{"formula": "chalcopyrite MgSnP₂", "xc": "DFT-HSE06", "theoretical least direct gap [eV]": 2.13, "theoretical band gap with spin-orbit coupling [eV]": 2.11, "density [g/cm³]": 3.41, "energy above competing phases [meV/atom]": -3}
{"formula": "YScO3", "sg": "Pnma", "xc": "DFT-r2SCAN", "lattice thermal conductivity along a at 300 K by the Boltzmann equation in r2SCAN [W/(m K)]": 3.80, "lattice thermal conductivity along b at 300 K by the Boltzmann equation in r2SCAN [W/(m K)]": 3.66, "lattice thermal conductivity along c at 300 K by the Boltzmann equation in r2SCAN [W/(m K)]": 3.64, "free path beyond which half of the heat is carried at 300 K by the Boltzmann equation in r2SCAN [nm]": 32.4, "mean lattice thermal conductivity with one isotope of each element at 300 K by the Boltzmann equation in r2SCAN [W/(m K)]": 3.71, "share of the heat-carrying phonons' scattering that is by four-phonon collisions at 300 K by the Boltzmann equation in r2SCAN [%]": 13.5, "expt.": "YScO3 (cubic sesquioxide, Ia-3): thermal conductivity 4.1 W/(m K) (single crystal, undoped)"}
{"formula": "orthorhombic CrVO4", "sg": "Cmcm", "xc": "Boltzmann equation in r2SCAN", "share of the lattice thermal conductivity that is tunnelling between modes at 300 K by the Boltzmann equation in r2SCAN [%]": 0.80, "mean width of the phonons, as a share of their frequency, at 300 K by the Boltzmann equation in r2SCAN [%]": 0.65}
{"formula": "Tl₃TaS₄", "sg": "I4̄3m, cubic", "case": "(310) slab", "xc": "DFT-r2SCAN", "remark": "perhaps lowered by a distortion", "surface energy [J/m²]": 0.23}
{"formula": "perovskite DyVO₃", "xc": "DFT-r2SCAN", "volume [Å³ per atom]": 11.2}
{"formula": "Cs2Mg5Ga3", "sg": "I4/mmm", "xc": "DFT-r2SCAN", "energy of formation [eV per atom]": -0.10}
{"formula": "rocksalt yttrium nitride", "sg": "Fm3̄m, cubic", "xc": "DFT-HSE06", "volume [Å³ per atom]": 14.6, "expt.": "volume 14.65 Å³/atom (diffraction)"}
{"formula": "Ta₄SiC₂", "sg": "Cmcm, orthorhombic", "xc": "the Boltzmann equation for a metal (on r2SCAN's electron-phonon coupling, with PBEsol's spin-orbit correction)", "mean free path of electrons at 300 K in r2SCAN, with any correction for spin-orbit coupling [nm]": 4.2, "phonon-limited resistivity at 300 K in r2SCAN, with any correction for spin-orbit coupling [μΩ cm]": 66.14, "resistivity at 300 K of a square wire 8 nm wide in r2SCAN, with any correction for spin-orbit coupling [μΩ cm]": 77.0, "Drude lifetime of the electrons at 300 K in r2SCAN, with any correction for spin-orbit coupling [fs]": 10.0, "ratio of the highest to the lowest resistivity by direction": 1.52, "phonon-limited resistivity at 300 K along the best direction [μΩ cm]": 53.07}
{"formula": "AgSbTe", "sg": "Pnma", "xc": "DFT-HSE06", "theoretical least direct gap [eV]": 0.17, "theoretical band gap with spin-orbit coupling [eV]": 0.00, "density [g/cm³]": 5.89, "energy above competing phases [meV/atom]": 5}
{"formula": "NaCu₂O₂", "sg": "Pnma, orthorhombic", "case": "(001) slab", "xc": "r2SCAN+rVV10", "surface energy [J/m²]": 0.46}
{"formula": "ScPt5Al2", "sg": "I4/mmm", "case": "(001) surface", "xc": "DFT-r2SCAN", "surface energy [J/m²]": 1.91}
{"formula": "Ni₃In₂S₂ shandite", "case": "(0001) slab, non-spin-polarized", "xc": "r2SCAN+rVV10", "work function [eV]": 4.81}
{"formula": "Mg₃Se₂S", "sg": "Cmc2₁, orthorhombic", "xc": "HSE06, of the electrons alone, at long wavelengths", "birefringence": 0.029, "refractive index": 2.013}
{"formula": "MgRu₄Si₃", "sg": "P4/mmm, tetragonal", "xc": "DFT-r2SCAN", "net moment [μB per atom]": 0.00}
{"formula": "Fe4GeAs3", "sg": "R3", "xc": "DFT-r2SCAN", "energy of formation [eV per atom]": 0.14}
{"formula": "TaSe", "sg": "R-3m", "xc": "r2SCAN+D4", "net moment [μB per atom]": 0.00}